Within r2SCAN, zinc-blende ZnSe (+2% (110) biaxial strain) is found to have a calculated band gap of 1.62 eV. In experiments on unstrained ZnSe (F-43m), the band gap is 2.69 eV (direct).
Within LDA, rutile hafnium oxide is found to have a calculated band gap of 3.98 eV. When HfO2 (phase not stated) is measured, the band gap is 5.5 eV (approximate).
Within HSE06, CsYIn<sub>2</sub>Br<sub>5</sub>Cl [P1] is found to have a calculated band gap of 4.03 eV.
Within DD-PBE0+SOC, LiYI4 [C2/m] is found to have a calculated band gap of 3.64 eV.
YScGaN3 [P3m1] (+1.5% uniaxial strain along [1-100]) was studied in HSE06, where its calculated band gap equals 1.83 eV.
Within WC, GaAl<sub>3</sub>Sb<sub>3</sub>As [Pmm2] (-1.5% (100) biaxial strain) is found to have a calculated band gap of 0.42 eV.
Zn3N2 [P63/mmc] was studied in AK13, where its calculated band gap equals 0.00 eV. Experimentally, Zn3N2 (cubic, Ia-3) has a band gap of 1.23 eV (film).
In<sub>7</sub>P<sub>6</sub>As [R3m] was studied in r2SCAN, where its calculated band gap equals 0.75 eV.
Within HSE06, Al<sub>5</sub>PAsSb<sub>3</sub> [Imm2] (1 GPa) is found to have a calculated band gap of 1.52 eV.
Within rev-vdW-DF2, ScMoN<sub>3</sub> [Cmcm] is found to have a calculated band gap of 0.39 eV.
Within HSE12, InS [Cmcm] is found to have a calculated band gap of 0.00 eV. Experiment gives InS (β, orthorhombic, Pnnm) a band gap of 2.07 eV (indirect).
ordered GaSe<sub>0.5</sub>S<sub>0.5</sub> [R3m] (+1% strain along [1-100], no Poisson relaxation) was studied in HSE06+D3(BJ), where its calculated band gap equals 1.82 eV.
Within r2SCAN, NaCuF<sub>6</sub> [R-3m] (1.5 GPa) is found to have a calculated band gap of 0.58 eV.
Within r2SCAN, IrAsTe [Pmn2<sub>1</sub>] (-2% (100) biaxial strain) is found to have a calculated band gap of 0.42 eV.
Within optB88-vdW, AuIn<sub>4</sub>AlTe<sub>8</sub> [P-42m] is found to have a calculated band gap of 0.16 eV.
Within MS1, Mg<sub>4</sub>SnS<sub>5</sub> [Immm] is found to have a calculated band gap of 1.16 eV.
Sr<sub>4</sub>SeS<sub>2</sub>Te [Pmmm] was studied in DD-r²SCANH, where its calculated band gap equals 3.61 eV.
Pd<sub>3</sub>Cu<sub>2</sub>Ge [Cmmm] (uniaxially strained by -3% along [010]) was studied in PBEsol, where its calculated band gap equals 0.00 eV.
InGaV2O8 [C2/m] was studied in DD-RSH-CAM, where its calculated band gap equals 6.38 eV.
BaLa<sub>2</sub>Pt [R3m] (in the BaLa<sub>2</sub>Co lattice) was studied in rev-vdW-DF2, where its calculated band gap equals 0.00 eV.
ZrFe<sub>4</sub>Au [F-43m] (-1% (001) biaxial strain) was studied in HSE06, where its calculated band gap equals 0.00 eV.
Within HISS+SOC, La<sub>2</sub>AsBi [R-3m] is found to have a calculated band gap of 0.00 eV.
Cu<sub>2</sub>In [Cmcm] (4 GPa) was studied in MS-B86bl, where its calculated band gap equals 0.00 eV.
Within HISS, Cu<sub>2</sub>HgSnS<sub>4</sub> [I-42m] (+2% strain along [110], no Poisson relaxation) is found to have a calculated band gap of 1.30 eV. In experiments on unstrained Cu2HgSnS4 (I-42m), the band gap is 0.9 eV (powder, diffuse reflectance).
Gd<sub>3</sub>ScO [Pm-3m] was studied in HISS (remark: not the ground state), where its calculated band gap equals 0.00 eV.
PtSeSO8 [Cm] was studied in HISS, where its calculated band gap equals 4.62 eV.
Mg<sub>2</sub>ZnSSe<sub>2</sub> [Imm2] was studied in r2SCAN, where its calculated band gap equals 2.85 eV.
Within B3LYP, ordered PbS<sub>0.25</sub>Se<sub>0.75</sub> [R-3m] is found to have a calculated band gap of 1.13 eV.
Within HSE06, BaRh<sub>2</sub>P<sub>2</sub> [I4/mmm] is found to have a calculated band gap of 0.00 eV. When it is measured, the band gap is 0 eV (a metal, no gap).
CsRbAg<sub>2</sub>Se<sub>2</sub> [P4mm] was studied in HSE06, where its calculated band gap equals 1.48 eV.
Within SOGGA, MgAuIn [F-43m] is found to have a calculated band gap of 0.00 eV.
Within revPBE0, NaYSSe [R3m] is found to have a calculated band gap of 3.65 eV.